ordered Zr0.5Ti0.5Si in #11
functional: DFT-PBEsol
cell volume per atom: 16.0 Å³ per atom

ordered Mg0.5Cd0.5Ag in #225
functional: vdW-DF-C09
bulk modulus K: 86 GPa

Pt3Hg3Ga2 in #25
functional: DFT-PBEsol
DOS within ~0.2 eV of EF: 0.338 states/eV per atom

Rb2SrSnBr6 in P21/c
functional: SevenNet-0 (machine-learned potential)
lowest zone-center optical phonon frequency (negative if imaginary): -52.74 cm-1

ordered Ba0.5Sr0.5TiO3 in #8, biaxially strained by -1% in the (001) plane
functional: DFT-PBEsol
remark: without LO-TO splitting
highest phonon wavenumber at q = 0 (without LO–TO splitting): 761 cm-1

ordered ZrGa1.5Al1.5 in #115
functional: DFT-PBE
formation energy: -0.45 eV atom⁻¹

ScTi6Sn6 in #191
functional: DFT-PBEsol
calculated band-gap energy: 0.00 eV

HfSiC2 in #160, uniaxial [1-100] strain of +1.5%
functional: DFT-PBE
remark: without LO-TO splitting
highest phonon wavenumber at q = 0 (without LO–TO splitting): 761 cm-1

ordered GaTe0.5Se0.25S0.25 in #156
functional: SevenNet-0+D3(BJ) (machine-learned potential)
remark: without LO-TO splitting
highest phonon wavenumber at q = 0 (without LO–TO splitting): 276 cm-1

AuIn3 in #139
functional: WC
DOS within ~0.2 eV of EF: 0.455 states/eV per atom
average vF: 12.61 10⁵ m/s

NiAl2 in P-3m1, -0.8% uniaxial strain along [0001]
functional: PET-MAD-S 1.6 (machine-learned potential)
lowest zone-center optical phonon frequency (negative if imaginary): 191.8 cm-1

Ba4PbSn5O15 in #123, +2.25% shear, axes [100] and [001]
functional: PET-OMat-S+D3(BJ) (machine-learned potential)
E_strain: 1.976 meV/atom
shear stress: 1.965 GPa

PdPtTe2 in #160
functional: PET-OMAD-S (machine-learned potential)
remark: doubtful: it includes the strain energy of another functional's geometry
formation energy: -0.26 eV atom⁻¹

SiGe in Pmm2, +0.8% biaxial strain in the (001) plane
functional: Tersoff (force field)
remark: without LO-TO splitting
highest phonon wavenumber at q = 0 (without LO–TO splitting): 497 cm-1
lab value: Si0.5Ge0.5 (diamond-type random alloy, Fd-3m): highest zone-centre phonon 490 cm⁻¹ (film, 300 K, Raman scattering)

ordered Ge0.5Si1.5C3 in #8, biaxially strained by -2.4% in the (010) plane
functional: DFT-r2SCAN
unit cell dimension a: 15.97 Å
lattice parameter b: 2.837 Å
unit cell dimension c: 4.308 Å
density: 4.015 g/cm^3
mean NN distance: 1.703 Å
minimum first-shell distance around C: 1.527 Å

NiAs-type MoN in P63/mmc
functional: DFT (LDA)
DOS within ~0.2 eV of EF: 0.465 states/eV per atom
average vF: 6.979 10⁵ m/s

InAl4As4Sb in Imm2, +1.2% uniaxial strain along [100]
functional: DFT (LDA)
longest center-to-vertex distance in the Al coordination polyhedron: 2.617 Å
mean lateral strain ε_lat: -0.326 %

ordered AlAs0.5Sb0.5 in #156
functional: DFT-PBEsol
bulk modulus K: 61 GPa

MnFe2Pt2Ni7 in #47
functional: DFT-PBE
DOS within ~0.4 eV of EF: 0.874 states/eV per atom
spin polarization near the Fermi level: -36.61 %
highest spin magnetic moment among all atomic sites: 3.517 μB

ZrAg5Sn2 in Pmm2, +2% biaxial strain in the (100) plane, other dimensions held
functional: DFT-r2SCAN
mean NN distance: 2.951 Å
minimum first-shell distance around Sn: 2.952 Å
longest center-to-vertex distance in the Sn coordination polyhedron: 3.466 Å

InB2N3 in #38
functional: revPBE
remark: doubtful
harmonic mean of the directional hole effective masses: 0.713 m_0

ordered GaP0.875As0.125 in #146, biaxially strained by +2% in the (0001) plane
functional: SevenNet-l3i5 (machine-learned potential)
E_strain: 5.589 meV/atom
mean biaxial stress (tension positive): 2.262 GPa

InGaAlSb3 in #156, biaxially strained by -2.4% in the (0001) plane
functional: PET-OMat-S+D3(BJ) (machine-learned potential)
E_strain: 11.31 meV/atom
mean biaxial stress (tension positive): -2.505 GPa

SnGa4Se7 in #7, uniaxial [001] strain of +0.5%
functional: DFT-PBEsol
E_strain: 0.069 meV/atom
uniaxial stress (tension positive): 0.234 GPa